First-principles data

hexagonal VGe2 (space group #180) was studied in DFT-PBEsol, where its volume equals 14.3 Å³ per atom.
Within DFT (r2SCAN), trigonal BaSrHg2Sb2 (space group #164) (at 4 GPa) is found to have a volume of 29.2 Å³ per atom.
Within DFT (r2SCAN), cubic LiBa4Ta3O12 (space group #229) is found to have a volume of 13.9 Å³ per atom. When LiBa4Ta3O12 (P63mc) is measured, the volume is 13.91 Å³/atom (diffraction).
tetragonal Hf2IrPtCu2Al2 (space group #99) was studied in DFT-PBEsol, where its volume equals 15.4 Å³ per atom.
orthorhombic Cu2SnS2Te (space group #44) was studied in WC, where its volume equals 22.4 Å³ per atom.
rhombohedral Cd2Zn3STe4 (space group #160) was studied in DFT (r2SCAN), where its volume equals 29.2 Å³ per atom.
Within rev-vdW-DF2, trigonal ReTi2S2Se4 (space group #156) is found to have a volume of 21.1 Å³ per atom.
monoclinic CCl3F3Ge (space group #12) was studied in DFT (LDA), where its volume equals 18.6 Å³ per atom.
Within r2SCAN+D3(BJ), trigonal NbSeS (space group #156) is found to have a volume of 20.5 Å³ per atom.
Within MACE-MPA-0 (machine-learned potential), Mn3Bi (space group Cmcm) is found to have a volume of 16.8 Å³ per atom.
CuPS3 (space group P42/mnm) was studied in SevenNet-l3i5 (machine-learned potential), where its volume equals 22.0 Å³ per atom.
Within MACE-MPA-0 (machine-learned potential), tetragonal Cr3FeAl4 (space group #123) (remark: not the ground state) is found to have a volume of 13.5 Å³ per atom.
cubic SrNbF6 (space group #225) (-2.4% uniaxial strain along [110]) was studied in PET-OMat-S (machine-learned potential), where its volume equals 21.9 Å³ per atom.
Within DFT (r2SCAN), tetragonal BaAuZn2Ga (space group #107) is found to have a volume of 22.2 Å³ per atom.
Within DFT (r2SCAN), hexagonal SrHOCl (space group #186) is found to have a volume of 18.6 Å³ per atom.
Within MS-PBEl, tetragonal In2AlSe4 (space group #112) is found to have a volume of 30.1 Å³ per atom.